rock-salt KCl (Fm-3m); PBE; mean atomic volume: 32.5 Å3/atom; vs measured: volume 31.08 Å³/atom (298 K, diffraction)
SnTiSrBaO₆ (#47); r2SCAN; mean atomic volume: 13.1 Å3/atom